Calculated properties

Co2FeGe (space group Pm-3m) by PBEsol → magnetic moment 1.3 μB per atom; vs expt.: Co2FeGe (Fm-3m): saturation moment per atom = 1.498 μB (polycrystal, saturation magnetization)
Ta5W (space group No. 65), neutral tungsten vacancy (V_{W}), tantalum-rich, 24 atoms/cell by r2SCAN+SOC (remark: doubtful: it includes the strain energy of another functional's geometry) → formation energy 3.2 eV
VSe2H (space group No. 160) by rVV10 → formation energy -0.5 eV per atom
HfSe3 (space group No. 11), two-dimensional crystal, 2L by mBEEF → calculated band gap 0.7 eV; vs expt.: bulk HfSe3 (ZrSe3 type, P21/m): optical gap = 1.02 eV (diffuse reflectance spectroscopy)
C14 Laves phase HfMn2 by r2SCAN (remark: doubtful) → density of states within about 0.4 eV of the Fermi level 0.776 states/eV per atom
Zn7S3Se4 (space group No. 160), phosphorus-on-selenium substitution (P_{Se}) (site 2 of 4), sublattice concentration 1/12 by r2SCAN (remark: doubtful: the moment doesn't fit the electron count, so bands are partly filled on this k-mesh) → net spin moment of the cell 0.556 μB, largest spin moment on one atom 0.114 μB
CaIn2TiO6 (space group No. 146), neutral indium on the calcium site (In_{Ca}), 40-atom supercell, elemental reference states by MACE-MPA-0 (machine-learned potential) → formation energy 3.5 eV
AuAsO3 (space group C2/m), (100) surface, 7.3 Å film by HISS+SOC → calculated band gap 1.6 eV